Simulation summary

crystal; space group; system; theory; remark; result; experiment
HfTaNb4N6; P3m1; -; MACE-MPA-0 (machine-learned potential); -; lowest zone-centre optic mode frequency (negative when imaginary) 66.12 cm-1; -
Pb2HfZrO6; P4/mmm; on the lattice of Pb2HfTiO6; GGA-PBEsol; -; theoretical energy gap 2.29 eV; -
YInAl2N4; R3m; -; PET-OMAD-S+D3(BJ) (machine-learned potential); -; "Hill shear modulus 129.6 GPa; isotropic Young's modulus in the Voigt–Reuss–Hill (VRH) scheme 319.7 GPa; stiffness matrix element C11 394.6 GPa; stiffness matrix element C12 140.9 GPa; stiffness matrix element C13 66.73 GPa; stiffness matrix element C33 462.4 GPa"; -
trigonal ordered Hg0.25Cd0.75S0.75Se0.25; P3m1; -; GGA-PBEsol; -; atomic volume 25.8 Å³/atom; -
orthorhombic MnHg2Sn2; Fmmm; -; GGA-PBEsol; -; "lattice parameter along the a axis 6.098 Å; b 8.172 Å; lattice constant c 8.956 Å; theoretical density 10.32 g/cm³; average nearest-neighbor distance 2.613 Å"; -
monoclinic B4N3P; C2/m; -; rVV10; -; "lattice parameter along the a axis 30.52 Å; b 2.648 Å; lattice constant c 4.406 Å; theoretical density 2.169 g/cm³; average nearest-neighbor distance 1.507 Å; conventional-cell β 90.04 °"; -
hexagonal SnSSe; P63mc; -0.8% equibiaxial strain in (0001); GW (G0W0@PBE); -; theoretical min. direct gap 1.494 eV; -
cubic Zr3Ag; Pm-3m; -; EAM (force field); without LO-TO splitting; ω_max(Γ) 198 cm-1; -
tetragonal Mo3P; I-42m; -; r2SCAN meta-GGA; -; formation enthalpy -0.36 eV/atom; -
Fe3PtPd4Ni4; Pmm2; +0.75% shear strain between [100] and [010]; EAM (force field); -; "strain-induced change in total energy 0.165 meV atom⁻¹; shear stress component 0.551 GPa"; -
Sn2CrWTe6; -; nanosheet; GGA-PBEsol; -; total magnetic moment per atom 0.25 Bohr magnetons per atom; -
TaSbO5; Pm; -4.5% biaxial strain in the (001) plane; HSE06@PBE; -; theoretical energy gap 3.64 eV; -
tetragonal NaCsSe; P4/nmm; -; GGA-PBEsol; -; formation enthalpy -0.81 eV/atom; -
rhombohedral ordered Sn0.5Ge0.5Se; R-3m; +3.6% axial strain along [11-20] at fixed cross-section; GGA-PBEsol; -; "strain-induced change in total energy 9.889 meV atom⁻¹; axial stress under uniaxial loading (tensile positive) 3.554 GPa"; -
orthorhombic YSc2InN4; Pmm2; +1% equibiaxial strain in (001); GGA-PBEsol; -; atomic volume 12.5 Å³/atom; -
rhombohedral Bi4Te2Se; R-3m; -; PBE+D3(BJ); -; "lattice parameter along the a axis 4.387 Å; lattice constant c 40.89 Å; theoretical density 8.554 g/cm³; average nearest-neighbor distance 3.067 Å; shortest Bi–neighbor distance in the first coordination shell 3.047 Å; maximum first-shell Bi–neighbour separation r_max 3.090 Å"; -
cubic TlBiO3; Pm-3m; -; r2SCAN meta-GGA; -; "ν_VRH 0.273; polycrystalline P-wave velocity 4.543 km s⁻¹; vt (polycrystal) 2.538 km s⁻¹; Debye temperature ΘD from the average sound velocity 337.8 K"; -
wurtzite SiGe; P63mc; -1.5% uniaxial strain along [1-100]; GFN1-xTB (tight binding); -; atomic volume 23.0 Å³/atom; -
chalcopyrite CuInSe2; I-42d; -; GGA-PBE; -; atomic volume 25.5 Å³/atom; volume 24.24 Å³/atom (diffraction)
Li4SrS2Br2; P4/mmm; -; GGA-PBE; -; static dielectric constant κ 10.1; -
tetragonal CuO; P42/mmc; -; optB88-vdW; -; atomic volume 11.1 Å³/atom; CuO (C2/c): volume 9.85 Å³/atom (diffraction)
tetragonal TiNbRu2; P4/mmm; -; PET-OMat-S (machine-learned potential); -; atomic volume 15.3 Å³/atom; -
tetragonal NaReS4; I41/amd; -; GGA-PBE; -; "theoretical density 3.193 g/cm³; average nearest-neighbor distance 2.282 Å; lattice parameter along the a axis 6.961 Å; lattice constant c 14.48 Å; average distance from the Na site to its 12 nearest neighbors 3.694 Å"; -
antiperovskite ZnCo3C; -; -; MACE-MPA-0 (machine-learned potential); -; formation enthalpy -0.03 eV/atom; -
triclinic Al2Ga4P3As3; P1; -3% axial strain along [010] at fixed cross-section; r²SCAN+D3(BJ)-ATM; -; "harmonic mean of the directional hole effective masses 0.238 m_0; strain-induced change in total energy 10.17 meV atom⁻¹; axial stress under uniaxial loading (tensile positive) -5.139 GPa"; -
hexagonal Ca3Ag3P2As; P-6; uniaxially strained by -2% along [1-100]; GGA-PBEsol; -; atomic volume 19.4 Å³/atom; -
trigonal Cd6S5Se; P3m1; -; Stillinger-Weber (force field); -; B0 60 GPa; -
monoclinic ordered Cd1.5Mg0.5SnO4; Pm; +2% biaxial strain parallel to (100), zero out-of-plane strain; GGA-PBEsol; -; theoretical energy gap 0.79 eV; -
tetragonal YPt2InP; P4/nmm; under 15 GPa; GGA-PBE; -; density of electronic states g(E) within roughly 0.2 eV on either side of the Fermi level 0.496 states/eV per atom; -
monoclinic Zr3SnO8; C2/m; -; SevenNet-l3i5 (machine-learned potential); -; atomic volume 13.2 Å³/atom; -
rhombohedral Ba2LaRuO6; R-3; under 10 GPa; GGA-PBEsol; -; maximum local spin moment 1.857 μ_B; Ba2LaRuO6 (P-1) at ambient pressure: ordered moment 1.96 μB (powder, for Ru, neutron diffraction)
monoclinic ordered Cd0.6Hg0.2Zn0.2Se; Cc; -; r2SCAN meta-GGA; -; "theoretical density 6.002 g/cm³; average nearest-neighbor distance 2.556 Å; lattice parameter along the a axis 7.392 Å; b 21.41 Å; lattice constant c 7.393 Å; conventional-cell β 109.3 °"; -